Simulation summary

SnSSe (Pmc21) | DFT-r2SCAN | computed band gap 0.92 eV; vs measured: SnSSe (alloy, P-3m1): band gap 1.59 eV (nanostructure, diffuse reflectance)
Ni2PdSe2 (No. 12), neutral V_Ni defect, supercell size: 40 atoms, reference: pure elements | DFT-HSE06 (remark: doubtful: it includes the strain energy of another functional's geometry) | formation energy 0.73 eV